Relaxed structures from a DFT study of Au on Pb's site in Pb2ZrTiO6 (R3m)

They can include metastable forms and reference structures, such as a clean host or a free molecule. Learned potentials proposed many of the starting structures, and made any amorphous part.

A periodic cell (AuO36Pb11Ti6Zr6, charge +1), relaxed in r2SCAN with forces of up to 0.13 eV/Å left:
60
Lattice="5.7339 -6.621 -4.7477 -2.867 8.2762 -4.7477 5.7339 6.621 4.7477" pbc="T T T"
O 4.089 2.512 -7.713
Ti 2.808 1.694 -6.212
O 5.808 -1.643 -5.309
O 4.359 0.907 -5.339
O 2.945 3.311 -5.307
O 7.082 5.706 -5.284
O 1.351 5.817 -5.258
O 4.265 5.823 -5.327
Pb 5.643 3.244 -4.856
Au -1.737 7.604 -4.255
Zr 5.675 0.022 -3.921
Zr 8.524 4.866 -3.902
Zr 2.918 4.991 -3.923
O 4.187 -0.884 -2.852
O 7.198 -0.91 -2.887
O 5.86 1.727 -2.858
O 4.396 4.02 -2.886
O 1.397 4.113 -2.885
O 8.526 6.735 -2.9
O 4.204 9.003 -2.92
O 7.135 4.055 -2.776
O 2.873 6.68 -2.816
O 1.462 9.014 -2.822
Pb 5.97 -3.232 -2.572
O 7.066 8.988 -2.614
Pb 8.386 1.65 -2.461
Pb 2.653 1.786 -2.502
Pb 5.723 6.796 -2.482
Pb 0.337 6.47 -2.42
Ti 2.993 -1.734 -1.69
Ti 8.663 -1.635 -1.473
Ti -0.049 3.272 -1.477
Ti 5.696 3.335 -1.508
Ti 2.903 8.329 -1.535
O 2.659 0.029 -0.628
O 1.499 2.625 -0.569
O 4.387 7.508 -0.575
O 2.941 9.935 -0.555
O 4.188 12.518 -0.573
O 8.49 0 -0.544
O 4.33 2.432 -0.538
O 7.154 2.477 -0.533
O 10.052 2.539 -0.477
O 5.755 4.94 -0.538
O 7.276 7.334 -0.48
O 1.535 7.416 -0.511
Pb 8.379 5.009 -0.208
Pb 5.875 0.074 -0.093
Pb 2.745 5.013 -0.088
Pb 5.714 9.987 -0.038
Zr 2.951 1.713 0.829
Zr 8.721 1.623 0.865
Zr 5.667 6.641 0.903
O 7.182 5.628 1.804
O 2.739 3.363 1.922
O 4.205 5.674 1.909
O 5.838 8.39 1.906
O 4.391 10.732 1.881
O 8.489 3.344 1.976
Pb 5.795 3.498 2.204

A periodic cell (AuO36Pb11Ti6Zr6, charge +3), relaxed in r2SCAN with forces of up to 0.18 eV/Å left:
60
Lattice="5.7339 -6.621 -4.7477 -2.867 8.2762 -4.7477 5.7339 6.621 4.7477" pbc="T T T"
O 4.08 2.508 -7.731
Ti 2.778 1.699 -6.274
O 4.544 0.78 -5.623
O 1.413 5.738 -5.403
O 5.8 -1.656 -5.29
O 7.108 5.713 -5.31
O 4.281 5.817 -5.288
O 2.985 3.194 -5.185
Pb 5.661 3.292 -4.893
Au -1.597 7.528 -4.179
Zr 2.926 4.97 -3.979
Zr 5.701 0.041 -3.865
Zr 8.504 4.87 -3.895
O 4.139 -0.841 -2.908
O 0.132 1.848 -2.9
O 5.741 1.782 -2.911
O 1.206 4.378 -2.885
O 2.61 6.713 -2.88
O 8.525 6.741 -2.926
O 4.169 8.958 -2.93
O 7.159 -0.896 -2.835
O 4.325 4.125 -2.794
O 7.074 4.093 -2.782
O 1.373 9.009 -2.725
Pb 5.97 -3.15 -2.614
O 7.062 9.012 -2.567
Pb 5.749 6.724 -2.476
Pb 2.717 1.674 -2.437
Pb 8.44 1.683 -2.433
Pb 0.444 6.42 -2.209
Ti 2.993 -1.76 -1.722
Ti 2.936 8.368 -1.55
Ti 8.683 -1.611 -1.466
Ti -0.056 3.23 -1.485
Ti 5.684 3.343 -1.497
O 2.764 -0.02 -0.57
O 7.142 2.435 -0.57
O 1.5 2.602 -0.619
O 4.37 7.438 -0.624
O 8.509 0 -0.531
O 4.331 2.403 -0.524
O 10.04 2.505 -0.487
O 5.753 4.917 -0.476
O 1.556 7.335 -0.506
O 7.332 7.281 -0.498
O 2.929 9.896 -0.516
O 4.277 12.461 -0.523
Pb 8.428 4.991 -0.242
Pb 5.81 0.086 -0.129
Pb 2.86 5.034 -0.075
Pb 5.671 10.071 -0.06
Zr 8.704 1.605 0.856
Zr 2.933 1.731 0.862
Zr 5.704 6.672 0.898
O 2.737 3.399 1.923
O 8.451 3.357 1.911
O 4.199 5.725 1.903
O 7.159 5.67 1.876
O 4.322 10.75 1.94
Pb 5.791 3.574 2.182

A periodic cell (AuO36Pb11Ti6Zr6, charge -1), relaxed in r2SCAN with forces of up to 0.24 eV/Å left:
60
Lattice="5.7339 -6.621 -4.7477 -2.867 8.2762 -4.7477 5.7339 6.621 4.7477" pbc="T T T"
O 4.18 2.876 -7.205
Ti 2.908 1.783 -6.212
O 4.32 5.632 -5.36
O 5.658 -1.691 -5.262
O 4.303 0.851 -5.316
O 7.126 5.72 -5.337
O 1.391 5.814 -5.306
O 2.654 3.173 -5.01
Pb 0.115 3.335 -4.881
Pb 5.815 3.398 -4.897
Au -1.88 7.71 -4.39
Zr 8.645 4.948 -3.968
Zr 5.671 0.035 -3.902
Zr 2.942 4.993 -3.898
O 7.13 -0.963 -2.851
O 4.124 -0.789 -2.862
O 0.216 1.775 -2.87
O 5.87 1.755 -2.868
O 2.877 6.762 -2.895
O 8.478 6.761 -2.927
O 1.401 9.005 -2.853
O 4.124 9.235 -2.868
O 4.359 4.041 -2.82
O 7.12 4.153 -2.84
O 1.327 4.28 -2.807
Pb 5.918 -3.157 -2.567
O 7.085 9.038 -2.596
Pb 2.733 1.703 -2.496
Pb 8.441 1.799 -2.505
Pb 5.971 6.69 -2.465
Pb 0.271 6.49 -2.442
Ti 2.892 -1.777 -1.64
Ti 8.68 -1.618 -1.511
Ti -0.034 3.274 -1.502
Ti 5.676 3.328 -1.499
Ti 2.919 8.274 -1.511
O 4.379 11.97 -0.762
O 2.675 0.031 -0.666
O 10.057 2.41 -0.59
O 7.167 2.492 -0.558
O 1.511 7.301 -0.552
O 4.357 7.532 -0.57
O 8.425 -0.073 -0.461
O 4.351 2.384 -0.525
O 1.486 2.632 -0.543
O 5.673 4.928 -0.511
O 7.235 7.255 -0.517
O 2.664 9.824 -0.476
Pb 8.535 5.047 -0.167
Pb 5.794 0.126 -0.072
Pb 2.8 4.978 -0.076
Zr 8.741 1.609 0.826
Zr 2.805 1.67 0.89
Zr 5.7 6.624 0.905
O 8.691 3.43 1.76
O 2.889 3.465 1.806
O 7.14 5.579 1.864
O 4.113 5.861 1.92
O 4.34 10.656 1.886
Pb 5.841 3.263 2.141

A periodic cell (AuO36Pb11Ti6Zr6, charge -3), relaxed in r2SCAN with forces of up to 0.26 eV/Å left:
60
Lattice="5.7339 -6.621 -4.7477 -2.867 8.2762 -4.7477 5.7339 6.621 4.7477" pbc="T T T"
O 4.242 2.455 -7.226
Ti 2.867 1.683 -6.188
O 5.623 -1.563 -5.399
O 4.336 5.618 -5.362
O 7.039 5.603 -5.364
O 1.542 5.746 -5.37
O 4.11 0.794 -4.99
O 2.682 3.168 -5.003
Pb 5.891 3.487 -4.951
Pb 2.978 -1.523 -4.937
Pb 0.081 3.384 -4.928
Zr 8.646 5.316 -4.032
Zr 5.825 0.036 -3.944
Zr 2.931 4.994 -3.943
O 1.44 9.135 -2.962
O 7.191 -1.062 -2.88
O 4.375 -1.032 -2.901
O 7.098 4.075 -2.911
O 1.226 4.317 -2.889
O 2.75 6.741 -2.875
O 4.196 9.088 -2.856
O 5.672 1.674 -2.765
O 4.314 4.026 -2.811
Pb 3.188 1.764 -2.699
Pb 5.672 -3.094 -2.562
Pb 8.651 2.138 -2.636
O 7.078 8.993 -2.561
Pb 0.273 6.561 -2.538
O 8.485 6.598 -2.514
Pb 5.908 6.725 -2.303
Ti 2.868 -1.719 -1.605
Ti 0.006 3.349 -1.567
Ti 8.565 -1.571 -1.543
Ti 5.805 3.362 -1.475
Ti 2.974 8.296 -1.517
O 3.15 -0.075 -0.596
O 9.989 2.622 -0.592
O 1.447 2.707 -0.573
O 1.393 7.48 -0.6
O 2.755 9.912 -0.565
O 8.447 -0.102 -0.501
O 4.347 2.511 -0.528
O 7.179 2.51 -0.541
O 5.676 4.962 -0.488
O 4.267 7.484 -0.491
O 4.548 12.257 -0.487
O 7.056 7.359 -0.402
Pb 5.598 0.115 -0.136
Pb 2.993 4.763 -0.103
Zr 2.514 1.427 0.73
Zr 8.735 1.595 0.817
Zr 5.783 6.629 1.11
O 2.922 3.243 1.733
O 4.194 10.709 1.823
O 8.738 3.307 1.903
O 4.15 5.632 1.86
O 7.394 5.681 1.857
O 5.694 8.498 1.862
Pb 5.342 3.051 2.033
Au 5.799 6.58 4.376

A periodic cell (AuO36Pb11Ti6Zr6, charge -2, atomic moments summing to 0.7 μB), relaxed in r2SCAN with forces of up to 0.24 eV/Å left:
60
Lattice="5.7339 -6.621 -4.7477 -2.867 8.2762 -4.7477 5.7339 6.621 4.7477" pbc="T T T"
O 4.248 2.457 -7.308
Ti 2.885 1.691 -6.242
O 5.614 -1.6 -5.379
O 1.494 5.75 -5.352
O 4.332 5.648 -5.35
O 7.07 5.641 -5.327
O 4.115 0.786 -5.051
O 2.685 3.183 -5.064
Pb 2.987 -1.505 -4.926
Pb 0.118 3.366 -4.905
Pb 5.873 3.468 -4.939
Zr 8.639 5.166 -3.972
Zr 5.821 0.029 -3.944
Zr 2.929 4.993 -3.943
O 4.337 -1 -2.893
O 7.201 -1.039 -2.873
O 7.091 4.032 -2.906
O 1.232 4.278 -2.886
O 2.737 6.736 -2.88
O 1.481 9.149 -2.935
O 4.198 9.069 -2.853
O 5.651 1.672 -2.782
O 4.308 4.018 -2.823
Pb 3.165 1.748 -2.695
Pb 8.661 2.03 -2.576
O 8.489 6.614 -2.611
O 7.106 9.003 -2.641
Pb 5.659 -3.083 -2.546
Pb 0.248 6.538 -2.539
Pb 5.915 6.743 -2.388
Ti 2.834 -1.696 -1.58
Ti 0.02 3.317 -1.551
Ti 8.588 -1.571 -1.532
Ti 5.783 3.346 -1.487
Ti 2.956 8.286 -1.522
O 3.083 -0.051 -0.569
O 7.167 2.488 -0.552
O 10.013 2.551 -0.569
O 1.387 7.471 -0.602
O 2.757 9.91 -0.563
O 8.504 -0.084 -0.496
O 4.337 2.498 -0.524
O 1.452 2.676 -0.544
O 5.671 4.955 -0.511
O 7.072 7.381 -0.472
O 4.264 7.47 -0.51
O 4.457 12.338 -0.467
Pb 5.613 0.108 -0.122
Pb 2.994 4.8 -0.095
Zr 2.626 1.504 0.769
Zr 8.679 1.637 0.838
Zr 5.773 6.626 0.988
O 2.975 3.301 1.777
O 8.686 3.347 1.914
O 4.182 5.685 1.889
O 7.336 5.728 1.894
O 5.722 8.447 1.872
O 4.214 10.645 1.868
Pb 5.411 3.101 2.096
Au 5.792 6.623 4.38

A periodic cell (AuO36Pb11Ti6Zr6, atomic moments summing to 0.9 μB), relaxed in r2SCAN with forces of up to 0.20 eV/Å left:
60
Lattice="5.7339 -6.621 -4.7477 -2.867 8.2762 -4.7477 5.7339 6.621 4.7477" pbc="T T T"
O 4.329 2.321 -7.575
O 3.036 -0.043 -7.388
Ti 2.813 1.606 -6.193
O 5.636 -1.7 -5.316
O 4.368 0.917 -5.262
O 2.829 3.279 -5.28
O 4.333 5.747 -5.292
O 7.148 5.777 -5.287
O 1.481 5.877 -5.275
Pb 5.723 3.355 -4.817
Au 5.762 -5.411 -4.315
Zr 5.701 0.027 -3.914
Zr 2.842 4.906 -3.898
Zr 8.564 5.06 -3.894
O 7.165 -1.001 -2.893
O 4.243 -0.919 -2.867
O 4.405 4.075 -2.873
O 7.087 4.118 -2.887
O 3.058 6.703 -2.867
O 4.17 9.164 -2.858
O 5.854 1.73 -2.825
O 1.357 4.122 -2.804
O 7.162 8.863 -2.805
O 1.505 8.957 -2.838
Pb -0.214 6.761 -2.559
Pb 2.665 1.543 -2.514
Pb 8.514 1.622 -2.496
Pb 5.626 6.488 -2.48
Pb 5.719 -3.003 -2.414
Pb 2.966 11.469 -2.442
Ti -0.04 3.43 -1.686
Ti 8.65 -1.663 -1.497
Ti 2.829 -1.65 -1.486
Ti 5.728 3.27 -1.512
Ti 2.846 8.221 -1.499
O 2.906 -0.006 -0.587
O 8.405 -0.009 -0.595
O 10.039 2.373 -0.648
O 1.488 2.488 -0.611
O 5.716 4.976 -0.567
O 4.393 7.529 -0.56
O 2.87 9.906 -0.573
O 4.382 2.466 -0.503
O 7.219 2.566 -0.549
O 1.53 7.352 -0.511
O 4.368 12.312 -0.548
O 7.251 7.396 -0.444
Pb 5.616 9.805 -0.185
Pb 5.756 -0.107 -0.082
Pb 2.804 4.915 -0.052
Pb 8.548 4.905 -0.09
Zr 2.963 1.641 0.839
Zr 8.581 1.595 0.841
Zr 5.694 6.557 0.896
O 5.867 8.358 1.826
O 4.362 10.608 1.827
O 2.901 3.375 1.872
O 8.637 3.359 1.873
O 7.263 5.718 1.9
O 4.119 5.799 1.885

A periodic cell (AuO36Pb11Ti6Zr6, charge +1), relaxed in r2SCAN:
60
Lattice="5.7339 -6.621 -4.7477 -2.867 8.2762 -4.7477 5.7339 6.621 4.7477" pbc="T T T"
O 4.293 2.389 -7.583
Ti 2.829 1.633 -6.24
O 4.304 0.813 -5.355
O 5.561 -1.653 -5.302
O 2.945 3.322 -5.312
O 4.351 5.763 -5.313
O 7.198 5.802 -5.345
O 1.471 5.857 -5.301
Pb 2.911 -1.524 -4.879
Pb 5.488 3.372 -4.887
Pb 3.101 8.106 -4.72
Zr 5.871 -0.049 -4.05
Zr 8.516 4.987 -3.907
Zr 2.786 4.884 -3.833
O 7.219 -0.927 -2.857
O 4.148 -0.745 -2.92
O 5.572 1.754 -2.92
O 4.438 4.2 -2.896
O 2.993 6.683 -2.854
O 8.664 6.706 -2.855
O 1.581 9.058 -2.912
O 7.306 9.091 -2.87
O 3.023 -3.2 -2.836
O 7.102 4.025 -2.817
O 1.275 4.141 -2.779
O 4.317 9.008 -2.815
Pb -0.191 6.634 -2.572
Pb 8.755 1.81 -2.498
Pb 5.547 6.688 -2.476
Pb 5.707 -3.318 -2.435
Au 4.012 0.989 -1.904
Ti 2.788 -1.796 -1.536
Ti 8.59 -1.614 -1.529
Ti 0.083 3.273 -1.487
Ti 5.814 3.425 -1.541
Ti 2.85 8.328 -1.525
O 4.194 2.552 -0.656
O 2.77 0.035 -0.638
O 9.984 2.449 -0.588
O 1.464 7.434 -0.58
O 2.916 9.929 -0.569
O 8.594 -0.034 -0.505
O 7.097 2.492 -0.512
O 5.634 4.949 -0.513
O 7.207 7.399 -0.525
O 4.312 7.46 -0.531
O 4.376 12.369 -0.469
O 1.281 2.535 -0.343
Pb 3.022 4.991 -0.1
Pb 5.57 9.909 -0.035
Zr 8.613 1.698 0.845
Zr 2.84 1.662 0.868
Zr 5.808 6.655 0.925
O 3.009 3.392 1.87
O 7.181 5.573 1.905
O 4.223 5.759 1.876
O 5.651 8.377 1.941
O 4.281 10.653 1.853
Pb 5.559 3.354 2.21
Pb 5.695 6.717 4.685

A periodic cell (AuO36Pb11Ti6Zr6, charge +3), relaxed in r2SCAN with forces of up to 0.11 eV/Å left:
60
Lattice="5.7339 -6.621 -4.7477 -2.867 8.2762 -4.7477 5.7339 6.621 4.7477" pbc="T T T"
O 3.108 0.115 -7.676
O 4.16 2.655 -7.595
Ti 2.865 1.651 -6.275
O 4.506 0.995 -5.362
O 2.736 3.282 -5.363
O 4.37 5.623 -5.423
O 5.465 -1.704 -5.251
O 1.421 5.804 -5.283
O 7.199 5.844 -5.324
Pb 5.662 3.175 -4.972
Zr 2.871 5.032 -4.068
Zr 5.646 -0.043 -3.871
Zr 8.56 4.961 -3.904
O 3.09 6.723 -2.998
O 7.271 -0.933 -2.929
O 6.031 1.781 -2.945
O 4.291 3.9 -2.944
O 4.18 -0.821 -2.777
O 1.4 4.16 -2.782
O 7.193 8.909 -2.842
O 7.018 4.316 -2.659
O 1.388 8.926 -2.705
O 4.154 9.166 -2.734
Pb 5.689 -3.402 -2.626
Pb 8.626 1.57 -2.567
Pb -0.031 6.572 -2.523
Pb 5.686 6.567 -2.44
Au 2.823 3.122 -1.8
Ti 5.849 3.219 -1.613
Ti 8.621 -1.675 -1.485
Ti 2.846 -1.601 -1.494
Ti -0.193 3.31 -1.532
Ti 2.908 8.303 -1.531
O 4.278 2.248 -0.725
O 10.013 2.38 -0.551
O 1.723 6.926 -0.578
O 7.293 7.247 -0.583
O 4.331 12.176 -0.601
O 8.354 -0.06 -0.528
O 1.396 2.503 -0.545
O 5.224 4.901 -0.489
O 4.357 7.455 -0.511
O 7.077 2.554 -0.441
O 2.661 9.732 -0.362
O 2.672 -0.182 -0.327
Pb 5.701 10.017 -0.18
Pb 0.113 -0.031 -0.093
Pb 5.786 -0.023 -0.113
Pb 8.652 4.877 -0.043
Pb 3.114 5.36 0.176
Zr 2.902 1.598 0.863
Zr 8.606 1.581 0.893
Zr 5.916 6.772 0.907
O 3.084 3.565 1.62
O 8.737 3.337 1.87
O 7.146 5.542 1.939
O 5.777 8.444 1.889
O 4.364 10.681 1.873
O 4.205 5.999 1.958
Pb 5.845 3.419 2.166

A periodic cell (AuO36Pb11Ti6Zr6, charge -1), relaxed in r2SCAN with forces of up to 0.23 eV/Å left:
60
Lattice="5.7339 -6.621 -4.7477 -2.867 8.2762 -4.7477 5.7339 6.621 4.7477" pbc="T T T"
O 4.336 2.306 -7.62
O 1.617 2.541 -7.63
Ti 2.858 1.657 -6.241
O 5.783 -1.604 -5.409
O 4.221 0.708 -5.323
O 3.046 3.322 -5.312
O 1.352 5.746 -5.27
O 7.09 5.726 -5.301
O 4.25 5.933 -5.238
Pb 5.652 3.323 -4.825
Pb 3.078 8.122 -4.782
Zr 5.716 -0.074 -3.939
Zr 2.829 4.882 -3.858
Zr 8.556 4.996 -3.911
O 4.324 -1.321 -3.042
O 7.248 -0.83 -2.876
O 5.507 1.79 -2.929
O 1.328 3.995 -2.863
O 7.141 3.95 -2.88
O 4.313 8.872 -2.873
O 1.571 9.119 -2.888
O 4.445 4.264 -2.808
O 2.738 6.667 -2.845
O 8.498 6.712 -2.847
Pb 5.849 -3.328 -2.522
Pb 8.669 1.826 -2.474
Pb 5.694 6.65 -2.467
Pb 0 6.686 -2.522
Au 3.812 1.08 -1.972
Ti 2.851 -1.776 -1.576
Ti 8.612 -1.655 -1.524
Ti 0.084 3.307 -1.522
Ti 5.719 3.411 -1.451
Ti 2.833 8.286 -1.516
O 2.725 0.012 -0.596
O 8.634 0.01 -0.584
O 5.928 5.079 -0.631
O 1.349 7.553 -0.56
O 2.985 9.906 -0.577
O 7.074 2.443 -0.539
O 9.916 2.644 -0.546
O 4.222 7.337 -0.542
O 7.099 7.619 -0.55
O 4.269 12.499 -0.517
O 1.256 2.49 -0.362
O 4.354 2.974 -0.179
Pb 8.675 4.948 -0.193
Pb 0.166 0.043 -0.081
Pb 2.952 5.072 -0.106
Pb 5.644 9.957 -0.069
Zr 2.917 1.723 0.825
Zr 8.65 1.639 0.85
Zr 5.822 6.661 0.894
O 4.292 5.585 1.827
O 7.275 5.682 1.829
O 4.339 10.73 1.849
O 2.668 3.345 2.014
O 8.376 3.271 2.008
O 5.549 8.351 1.958
Pb 5.737 3.361 2.182

A periodic cell (AuO36Pb11Ti6Zr6, atomic moments summing to 0.9 μB), relaxed in r2SCAN with forces of up to 0.29 eV/Å left:
60
Lattice="5.7339 -6.621 -4.7477 -2.867 8.2762 -4.7477 5.7339 6.621 4.7477" pbc="T T T"
O 4.194 2.511 -7.575
Ti 2.879 1.66 -6.248
O 2.735 3.31 -5.361
O 5.645 -1.687 -5.284
O 4.353 0.906 -5.304
O 4.363 5.716 -5.32
O 1.47 5.815 -5.325
O 7.209 5.85 -5.322
Pb 5.784 3.219 -4.85
Zr 2.881 5.015 -4.006
Zr 8.615 4.959 -3.898
Zr 5.667 0.005 -3.849
O 4.376 3.976 -2.956
O 7.235 -0.87 -2.868
O 5.954 1.776 -2.891
O 1.308 4.121 -2.92
O 2.918 6.69 -2.884
O 8.731 6.723 -2.896
O 7.231 8.962 -2.885
O 4.203 -0.878 -2.814
O 7.037 4.23 -2.83
O 1.451 8.98 -2.848
O 4.147 9.116 -2.844
Pb 5.581 -3.333 -2.535
Pb 8.629 1.464 -2.512
Pb -0.025 6.63 -2.463
Pb 5.773 6.546 -2.438
Au 2.857 2.859 -1.941
Ti 8.604 -1.719 -1.527
Ti 2.844 -1.598 -1.483
Ti -0.132 3.29 -1.524
Ti 5.866 3.289 -1.52
Ti 2.865 8.261 -1.522
O 8.53 -0.011 -0.586
O 5.641 4.944 -0.566
O 1.471 7.362 -0.556
O 4.291 7.442 -0.558
O 7.184 7.366 -0.598
O 4.347 12.263 -0.591
O 4.45 2.3 -0.538
O 1.332 2.386 -0.539
O 10.034 2.438 -0.54
O 7.217 2.571 -0.513
O 2.756 9.889 -0.529
O 2.785 -0.15 -0.368
Pb 0.05 -0.011 -0.068
Pb 5.638 0.02 -0.093
Pb 5.759 9.917 -0.089
Pb 8.636 4.897 -0.019
Pb 2.9 5.219 -0.014
Zr 8.585 1.564 0.865
Zr 2.85 1.656 0.868
Zr 5.834 6.649 0.889
O 2.98 3.434 1.848
O 5.678 8.395 1.847
O 8.747 3.343 1.854
O 7.205 5.592 1.918
O 4.2 5.871 1.877
O 4.36 10.695 1.903
Pb 5.761 3.304 2.279

A periodic cell (AuO36Pb11Ti6Zr6, charge -3), relaxed in r2SCAN with forces of up to 0.21 eV/Å left:
60
Lattice="5.7339 -6.621 -4.7477 -2.867 8.2762 -4.7477 5.7339 6.621 4.7477" pbc="T T T"
O 4.226 2.516 -7.653
Ti 2.892 1.657 -6.206
O 2.936 3.431 -5.501
O 4.445 0.888 -5.433
O 4.299 5.847 -5.293
O 7.159 5.807 -5.345
O 5.58 -1.656 -5.242
O 1.409 5.737 -5.229
Pb 5.811 3.322 -4.775
Pb 2.837 8.037 -4.754
Zr 8.566 5.068 -3.895
Zr 5.63 0.045 -3.839
Zr 2.815 4.705 -3.836
Au 2.754 1.665 -3.078
O 7.26 -0.856 -2.911
O 5.903 1.81 -2.88
O 2.861 6.591 -2.919
O 8.704 6.795 -2.905
O 7.294 9.084 -2.918
O 4.279 -0.993 -2.757
O 1.153 4.233 -2.811
O 4.473 4.187 -2.832
O 7.086 4.211 -2.844
O 1.457 8.951 -2.835
O 4.201 8.968 -2.837
Pb 5.85 -3.381 -2.572
Pb 8.676 1.717 -2.494
Pb 5.618 6.507 -2.47
Pb 0.063 6.672 -2.493
Ti 2.93 -1.662 -1.49
Ti 8.553 -1.654 -1.535
Ti 0.012 3.338 -1.464
Ti 5.73 3.305 -1.467
Ti 2.842 8.292 -1.493
O 7.083 7.385 -0.8
O 8.588 0.018 -0.612
O 1.469 7.329 -0.564
O 4.267 7.369 -0.551
O 4.347 12.238 -0.565
O 7.224 2.598 -0.523
O 9.952 2.559 -0.525
O 5.747 4.985 -0.529
O 2.822 -0.153 -0.404
O 1.276 2.501 -0.412
O 4.432 2.524 -0.412
O 2.811 9.816 -0.443
Pb 8.666 4.737 -0.099
Pb 2.994 5.198 -0.058
Pb 5.552 10.105 -0.058
Pb 0.077 0.121 -0.023
Zr 2.919 1.682 0.746
Zr 8.575 1.583 0.884
Zr 5.993 6.793 0.888
O 4.332 5.709 1.811
O 8.626 3.336 1.886
O 2.842 3.388 1.901
O 5.458 8.41 1.946
O 4.261 10.724 1.898
O 7.159 5.534 1.954
Pb 5.691 3.612 2.153

A periodic cell (AuO36Pb11Ti6Zr6, charge -2, atomic moments summing to 0.7 μB), relaxed in r2SCAN with forces of up to 0.13 eV/Å left:
60
Lattice="5.7339 -6.621 -4.7477 -2.867 8.2762 -4.7477 5.7339 6.621 4.7477" pbc="T T T"
O 4.218 2.514 -7.635
Ti 2.888 1.644 -6.292
O 4.354 0.886 -5.352
O 2.905 3.345 -5.381
O 7.166 5.806 -5.35
O 5.605 -1.645 -5.276
O 1.412 5.743 -5.261
O 4.298 5.831 -5.292
Pb 5.767 3.308 -4.785
Pb 2.847 8.131 -4.769
Zr 2.836 4.818 -3.861
Zr 8.577 5.033 -3.912
Zr 5.666 0.028 -3.848
O 7.253 -0.873 -2.903
Au 2.799 1.623 -2.857
O 5.867 1.802 -2.878
O 7.087 4.188 -2.857
O 2.863 6.65 -2.916
O 8.687 6.778 -2.913
O 4.199 8.999 -2.852
O 7.287 9.08 -2.911
O 4.244 -0.953 -2.795
O 1.227 4.173 -2.831
O 4.45 4.181 -2.843
O 1.461 8.968 -2.848
Pb 5.842 -3.399 -2.522
Pb 8.669 1.737 -2.494
Pb 0.049 6.681 -2.476
Pb 5.642 6.508 -2.443
Ti 2.915 -1.653 -1.502
Ti 8.567 -1.654 -1.537
Ti 0.021 3.331 -1.485
Ti 5.731 3.296 -1.484
Ti 2.846 8.3 -1.507
O 7.161 7.444 -0.651
O 8.59 0.016 -0.614
O 5.746 4.992 -0.556
O 1.447 7.353 -0.574
O 4.268 7.372 -0.563
O 4.346 12.25 -0.584
O 9.967 2.545 -0.549
O 7.214 2.573 -0.546
O 2.819 9.836 -0.476
O 2.807 -0.143 -0.41
O 1.285 2.498 -0.421
O 4.425 2.526 -0.418
Pb 0.083 0.113 -0.071
Pb 8.673 4.784 -0.095
Pb 2.948 5.15 -0.06
Pb 5.611 10.092 -0.075
Zr 2.915 1.688 0.75
Zr 8.58 1.603 0.868
Zr 5.887 6.726 0.875
O 4.29 5.692 1.814
O 2.825 3.386 1.897
O 8.626 3.355 1.867
O 7.154 5.572 1.945
O 5.539 8.388 1.937
O 4.296 10.709 1.875
Pb 5.721 3.562 2.183

A periodic cell (AuO36Pb11Ti6Zr6, charge +3), relaxed in r2SCAN:
60
Lattice="5.7339 -6.621 -4.7477 -2.867 8.2762 -4.7477 5.7339 6.621 4.7477" pbc="T T T"
O 3.107 0.325 -7.909
O 1.891 2.575 -7.802
O 4.819 2.694 -6.791
Ti 2.846 1.62 -6.105
O 4.248 5.523 -5.39
O 4.156 0.484 -5.346
O 6.897 5.234 -5.294
O 1.254 5.792 -5.138
O 5.837 -1.828 -5.002
O 2.919 3.075 -4.935
Pb 5.376 3.59 -4.907
Au -2.304 8.608 -4.288
Zr 8.549 5.005 -3.995
Zr 5.636 -0.009 -3.937
Zr 2.685 4.983 -3.926
O 5.82 2.015 -3.359
O 4.565 4.271 -2.917
O 3.063 6.742 -2.921
O 1.777 9.187 -2.857
Pb 5.884 -3.211 -2.811
Pb 8.372 1.842 -2.769
O -1.221 4.373 -2.802
O 7.181 -0.71 -2.661
O 4.26 -0.652 -2.552
O 7.376 4.13 -2.553
Pb -0.097 6.64 -2.624
Pb 5.513 6.703 -2.636
O 4.564 9.101 -2.579
Pb 2.607 1.611 -2.496
O 1.584 4.091 -2.455
Ti 2.837 -1.753 -1.651
Ti 8.561 -1.594 -1.617
Ti -0.167 3.323 -1.614
Ti 5.708 3.371 -1.524
Ti 2.845 8.253 -1.527
O 4.231 2.398 -0.695
O 9.841 2.598 -0.706
O 4.231 12.204 -0.724
O 7.014 2.21 -0.583
O 1.494 7.303 -0.642
O 7.16 7.393 -0.619
O 4.294 7.29 -0.523
O 5.763 4.789 -0.369
Pb 2.68 5.044 -0.395
Pb 5.465 9.927 -0.411
O 8.465 -0.267 -0.283
Pb 5.853 -0.014 -0.291
O 1.128 2.139 -0.282
Pb 8.439 4.942 -0.296
O 2.443 -0.1 -0.231
O 3.019 9.716 -0.249
Zr 8.663 1.597 0.718
Zr 3.068 1.726 0.919
Zr 5.634 6.648 0.922
O 2.717 3.533 1.678
O 8.679 3.427 1.839
O 7.256 5.775 1.887
O 5.745 8.455 1.851
Pb 5.769 3.482 2.101
O 4.334 5.655 2.174
